{"compound": "ZnMg₅S₅Se", "space_group": "P2, #3", "method": "PET-OMAD-S (machine-learned potential)", "ΔH_f [eV/atom]": -1.28}
{"compound": "NiMo₆Te₈", "space_group": "R3̄, #148", "method": "PBEsol", "atomic volume [Å³ per atom]": 22.6}
{"compound": "Ga2PAs", "space_group": "F-43m", "method": "HSE06@PBE", "computed band gap [eV]": 1.82, "measured": "Ga2PAs (alloy, F-43m): band gap 2.0 eV (300 K)"}
{"compound": "Ca₂KRbF₆", "space_group": "Fm3̄m, #225", "system": "uniaxially strained by +3% along [001]", "method": "WC", "total energy per atom referenced to zero strain [meV atom⁻¹]": 5.314, "axial stress under uniaxial loading (tensile positive) [GPa]": 3.151}
{"compound": "Zn₄CdMg₃O₈", "space_group": "Pm, #6", "system": "under +1.5% shear between [001] and [010]", "method": "PBE", "average nearest-neighbor distance [Å]": 2.002, "shortest O–neighbor distance in the first coordination shell [Å]": 1.956, "longest O bond length in the first coordination shell [Å]": 2.221}
{"compound": "PtNi", "space_group": "R3̄m, #166", "system": "under 1.5 GPa", "method": "PBE", "atomic volume [Å³ per atom]": 13.5}
{"compound": "Tl2VO3", "space_group": "Pnma", "method": "PBE+U", "lattice parameter a [Å]": 12.66, "cell length b [Å]": 3.934, "cell length c [Å]": 10.06}
{"compound": "Cr₄TaC₅", "space_group": "R3̄m, #166", "system": "spin-unpolarized", "method": "PBE", "computed band gap [eV]": 0.00}
{"compound": "MoWZr₂S₈", "space_group": "P3m1, #156", "method": "r²SCAN+rVV10", "computed band gap [eV]": 0.00}
{"compound": "GeSnBr₂I₂", "space_group": "R3m, #160", "system": "uniaxially strained by +2.4% along [11̄00]", "method": "rev-vdW-DF2", "remark": "doubtful", "hole conductivity effective mass (directional harmonic mean) [m_0]": 2.371}
{"compound": "In₂Sb₂S₃Se₃", "space_group": "R3m, #160", "system": "under 1 GPa", "method": "PBE+D3(BJ)", "hole conductivity effective mass (directional harmonic mean) [m_0]": 0.580}
{"compound": "α-Ga2O3", "space_group": "R-3c", "system": "+1.5% uniaxial strain along [1-100], other dimensions held", "method": "PBEsol", "electron effective mass [m_0]": 0.22, "measured": "Ga2O3 (alpha (corundum, rhombohedral), R-3c): electron mass 0.316 m_e (film, along c, infrared ellipsometry)"}
{"compound": "MnZnOS", "space_group": "P3m1", "system": "-2.25% uniaxial strain along [0001], other dimensions held", "method": "PBE", "average nearest-neighbor distance [Å]": 2.101, "shortest Mn–neighbor distance in the first coordination shell [Å]": 2.144, "longest Mn bond length in the first coordination shell [Å]": 2.144}
{"compound": "MnTl₂GeTe₄", "space_group": "I4̄2m, #121", "system": "biaxially strained by -1.2% in the (001) plane", "method": "PBEsol", "lattice parameter a [Å]": 8.187, "cell length c [Å]": 6.832, "crystal density [g/cc]": 7.592, "average nearest-neighbor distance [Å]": 2.837, "shortest Mn–neighbor distance in the first coordination shell [Å]": 2.698, "longest Mn bond length in the first coordination shell [Å]": 2.698, "measured": "unstrained MnTl2GeTe4 (I-42m): a = 8.399, c = 6.963 Å"}
{"compound": "ZnCdSSe", "space_group": "P3m1, #156", "system": "biaxially strained by -0.5% in the (0001) plane", "method": "GLLB-SC", "computed direct band gap [eV]": 2.130, "measured": "Cd0.5Zn0.5S0.5Se0.5 (wurtzite, P63mc): band gap 2.43 eV (film, 300 K, optical transmission)"}
{"compound": "Mo₂NbN₃", "space_group": "P6₃/mmc, #194", "method": "PBE", "remark": "doubtful: it includes the strain energy of another functional's geometry", "relative energy vs. P3̄m1 ordering [meV atom⁻¹]": 2.896}
{"compound": "NiPtMn₂", "space_group": "Pmmm, #47", "method": "RPBE", "remark": "doubtful", "DOS within ~0.2 eV of E_F [states/eV per atom]": 1.483, "mean Fermi speed [10⁵ m/s]": 1.959}
{"compound": "B1 titanium monocarbide", "method": "PBE", "crystal density [g/cc]": 4.886, "average nearest-neighbor distance [Å]": 2.167, "lattice parameter a [Å]": 4.334, "mean distance between the titanium site and the 6 closest atoms [Å]": 2.167, "measured": "density 4.92 g/cm³ (298 K), a = 4.33 Å"}
{"compound": "InSc₂Y₂N₅", "space_group": "Cm, #8", "method": "MACE-MPA-0 (machine-learned potential)", "atomic volume [Å³ per atom]": 13.1}
{"compound": "NiRuVSi", "space_group": "I4̄m2, #119", "system": "under 16 GPa", "method": "PBEsol", "magnetic moment per atom [μB per atom]": 0.29}
{"compound": "NbHfSr₂O₆", "space_group": "P4/mmm, #123", "method": "PBE", "DOS within ~0.2 eV of E_F [states/eV per atom]": 0.279}
{"compound": "Ni₃Pt₄Fe", "space_group": "P4mm, #99", "method": "PBE", "atomic volume [Å³ per atom]": 13.6}
{"compound": "rutile GeO2", "space_group": "P42/mnm", "method": "PBE", "atomic volume [Å³ per atom]": 9.8, "measured": "volume 9.23 Å³/atom (diffraction)"}
{"compound": "CoFeMn₂", "space_group": "Pmm2, #25", "system": "uniaxially strained by +1% along [001]", "method": "MEAM (force field)", "total energy per atom referenced to zero strain [meV atom⁻¹]": 0.512, "axial stress under uniaxial loading (tensile positive) [GPa]": 1.407}